When a nanosheet of Bi$_2$S$_3$ (bismuth sulfide) is calculated with revPBE+D3(BJ), the ionization energy is 6.32 eV.
We ran optB86b-vdW on Zn2SeTe in R-3m and found that its density of states within about 0.2 eV of the Fermi energy is 0.315 states/eV per atom and its avg. Fermi velocity v$_F$ is 6.243 10⁵ m/s.
We ran TPSS on Ta$_2$GeTe in Imm2 (+1.5% isotropic strain within the (010) plane) and found that its density of states within about 0.2 eV of the Fermi energy is 0.246 states/eV per atom and its avg. Fermi velocity v$_F$ is 3.883 10⁵ m/s.
When SrAg$_4$PSb in R3m (-3% isotropic strain within the (0001) plane) is calculated with DFT (PBEsol), the density of states within about 0.2 eV of the Fermi energy is 0.207 states/eV per atom, the strain-induced change in total energy is 21.37 meV/atom and the average of the two in-plane principal stresses (tension taken as positive) is -5.515 GPa.
Measurements on ZnSe (F-43m) find a band gap of 2.7 eV (zincblende, 298 K). We ran r2SCAN+D3(BJ) on zinc-blende ZnSe and found that its calculated minimum direct energy gap is 1.907 eV.
When Na$_3$Hg in Fm$\bar{3}$m (at 6 GPa) is calculated with PET-OMat-S (machine-learned potential) (remark: without LO-TO splitting), the highest optical phonon frequency at Γ is 189 cm-1.
When CdZnSSe in Pmm2 (at 1.5 GPa) is calculated with LDA (VWN), the conduction-band effective mass is 0.09 m₀.
As measured, SiO2 (quartz, P3121) has a band gap of 9.0 eV (approximate). When SiO$_2$ (silica) in C2 is calculated with HSE06@PBE, the calculated electronic band gap is 7.47 eV.
We ran PET-OMat-S (machine-learned potential) on rhodochrosite (manganese carbonate) (-1% strain applied along the [11$\bar{2}$0] axis) and found that its strain-induced change in total energy is 0.544 meV/atom and its σ (uniaxial, tension positive) is -1.575 GPa.
We ran HSE06@PBE on ordered PbS$_{0.875}$Se$_{0.125}$ in Fmm2 and found that its calculated electronic band gap is 1.51 eV.
Experimentally, WSSe (Janus 2H-type monolayer, P3m1) has a highest zone-centre phonon of 420 cm⁻¹ (monolayer, 298 K, Raman). We ran PET-MAD-S 1.6+D3(BJ) (machine-learned potential) on 2H-WSSe (remark: without LO-TO splitting) and found that its highest optical phonon frequency at Γ is 415 cm-1.
We ran DFT (PBEsol) on YCo$_5$ in P6/mmm (-2.25% strain applied along the [0001] axis) and found that its mean transverse normal strain is 0.869 %.
When TiMoN$_2$ in P$\bar{6}$m2 is calculated with PET-OMAD-S (machine-learned potential), the formation energy from the elements is -1.24 eV/atom.
When NbWSi$_4$ in Amm2 (+2.25% (010) biaxial strain, out-of-plane dimension fixed) is calculated with DFT (PBE), the mean NN distance is 2.662 Å, the minimum first-shell coordination distance d$_{min}$ of Nb is 2.726 Å and the maximum first-shell Nb–neighbour separation r$_{max}$ is 2.807 Å.
We ran WC on AlB$_3$N$_4$ in Imm2 and found that its calculated minimum direct energy gap is 2.814 eV.
We ran DFT-LDA on HfSnO$_4$ in Cmmm and found that its lowest optical phonon frequency at Γ (imaginary shown as negative) is 116.6 cm-1 and its one-third of the trace of the high-frequency dielectric tensor is 4.574.
When ZrTe2 in P-3m1 (at 4 GPa) is calculated with DFT-LDA, the atomic volume is 25.6 A^3/atom.
Experimentally, SeS (phase not stated) has a density of 3.29 g/cm³. When SeS (selenium monosulfide) in C2 (33% unlike-species pairs, C2 ordering) is calculated with PBE+D3(BJ), the theoretical density is 3.836 g cm⁻³, the mean NN distance is 2.205 Å, the cell parameter a is 11.88 Å and the angle between the a and c axes of the conventional cell is 126.7 deg.
When ScVZn$_2$ in P4/mmm is calculated with DFT (PBEsol), the atomic volume is 15.7 A^3/atom.
When NaBiSeTe in R3m is calculated with PET-MAD-S 1.6 (machine-learned potential), the lowest optical phonon frequency at Γ (imaginary shown as negative) is 63.68 cm-1.
In experiments on Se (P3121), the volume is 27.26 Å³/atom (diffraction). We ran r2SCAN+D3(BJ) on trigonal selenium and found that its atomic volume is 27.0 A^3/atom.
We ran DFT (PBE) on Sn3Ge5 in P3m1 (at 0.5 GPa) (remark: without LO-TO splitting) and found that its highest optical phonon frequency at Γ is 262 cm-1.
When NiSiBr6 in P4/mmm is calculated with rev-vdW-DF2, the density of states within about 0.2 eV of the Fermi energy is 0.938 states/eV per atom.
We ran DFT (PBE) on ordered Mg$_{0.5}$Zn$_{0.5}$O in R3m (-1.2% strain applied along the [11$\bar{2}$0] axis) and found that its total (electronic + ionic) dielectric constant is 7.8.